{"compound": "PdNiAuIn", "space_group": "Pmmm", "system": "-3% equibiaxial strain in (001)", "method": "HSE03", "remark": "without LO-TO splitting", "ω_max(Γ) [cm-1]": 216}
{"compound": "NbNiPt2", "space_group": "Pmmn", "method": "BLYP", "remark": "doubtful: it includes the strain energy of another functional's geometry", "ΔH_f [eV/atom]": -0.56}
{"compound": "famatinite Cu3SbS4", "system": "+1.6% equibiaxial strain in (100)", "method": "HSE06 hybrid DFT", "energy relative to the unstrained structure [meV/atom]": 2.522, "average in-plane stress (tensile positive) [GPa]": 1.269}
{"compound": "Sc3BiSe4Te2", "space_group": "Cm", "method": "HSE06 hybrid DFT", "calculated direct band gap [eV]": 1.629}
{"compound": "AlNO4", "space_group": "P2_1", "method": "r2SCAN meta-GGA", "electron band mass [m_e]": 0.55}
{"compound": "Ni3Rh", "space_group": "Pm-3m", "method": "PET-OMat-S (machine-learned potential)", "ΔH_f [eV/atom]": 0.04}
{"compound": "face-centered cubic Pt", "method": "HSE06 hybrid DFT", "V/N [Å³/atom]": 15.1, "lab value": "volume = 15.09 Å³/atom (diffraction)"}
{"compound": "Zr3Si4C7", "space_group": "R3m", "method": "r2SCAN meta-GGA", "V/N [Å³/atom]": 12.9}
{"compound": "Cd2GaBiO6", "space_group": "R3", "method": "MACE-MPA-0 (machine-learned potential)", "lowest zone-center optical phonon frequency (negative if imaginary) [cm-1]": 90.37}
{"compound": "MgZn4S3Te2", "space_group": "Imm2", "system": "ε_[100] = -2%, uniaxial", "method": "r2SCAN meta-GGA", "V/N [Å³/atom]": 23.5}
{"compound": "NbOFBr2", "space_group": "C2", "method": "r2SCAN+D3(BJ)", "average F-site bond length (first coordination sphere) [angstrom]": 1.857}
{"compound": "Sr2AsI", "space_group": "R-3m", "system": "ε = +3% along [1-100], all other strain components zero", "method": "GW (G0W0@r2SCAN)", "calculated band-gap energy [eV]": 2.73}